{"formula": "HgGeNAs", "sg": "P3m1, no. 156", "case": "(11-20) face, 7.7 Å slab", "xc": "PBEsol+D3(BJ)", "calculated lowest direct band-gap energy E_dir [eV]": 1.070}
{"formula": "ZnSiPAs", "case": "(11-20)-oriented slab, film thickness ~8 Å, plane indexed on the ordered lattice", "xc": "PBE", "calculated lowest direct band-gap energy E_dir [eV]": 0.255}
{"formula": "2H epsilon-GaSe", "xc": "PBE0@PBE", "calculated lowest direct band-gap energy E_dir [eV]": 2.195, "experiment": "smallest direct gap = 2.02 eV (2H epsilon layered hexagonal, 300 K, optical absorption)"}
{"formula": "wurtzite ZnO", "case": "(10-10) face, 5.7 Å slab", "xc": "LDA", "calculated lowest direct band-gap energy E_dir [eV]": 1.337, "experiment": "bulk ZnO (adamantine, P63mc): band gap = 3.3 eV (300 K)"}
{"formula": "Al4GeO8", "sg": "C2/m, no. 12", "case": "(001) face, 15.1 Å slab", "xc": "HSE06@PBE", "calculated lowest direct band-gap energy E_dir [eV]": 3.947}
{"formula": "polar orthorhombic HfO2", "sg": "Pca21, no. 29", "case": "(100) face, 5.3 Å slab", "xc": "r2SCAN", "calculated lowest direct band-gap energy E_dir [eV]": 4.532, "experiment": "bulk HfO2 (phase not stated): smallest direct gap = 5.9 eV"}
{"formula": "wurtzite InN", "sg": "P63mc, no. 186", "case": "(11-20) face, 8.8 Å slab", "xc": "HSE06", "calculated lowest direct band-gap energy E_dir [eV]": 1.231, "experiment": "bulk InN (P63mc): band gap = 0.7 eV (photoluminescence)"}
{"formula": "SnSiC2", "sg": "R3m, no. 160", "case": "(11-20) face, 6.7 Å slab", "xc": "HSE06@PBE", "calculated lowest direct band-gap energy E_dir [eV]": 1.212}
{"formula": "InI", "sg": "Cmcm, no. 63", "case": "(001) face, 11.7 Å slab", "xc": "HSE06@PBE", "calculated lowest direct band-gap energy E_dir [eV]": 2.323}
{"formula": "beta-GaS", "sg": "P63/mmc, no. 194", "case": "nanosheet, 4 layers thick", "xc": "LDA", "calculated lowest direct band-gap energy E_dir [eV]": 1.631, "experiment": "bulk GaS (P63/mmc): smallest direct gap = 2.8 eV (298 K, approximate one-photon absorption edge)"}
{"formula": "LaTaO4", "sg": "I-4m2", "xc": "r2SCAN", "calculated lowest direct band-gap energy E_dir [eV]": 3.511}
{"formula": "Cd3S2Se", "sg": "Imm2", "xc": "HSE06@PBE", "calculated lowest direct band-gap energy E_dir [eV]": 1.681}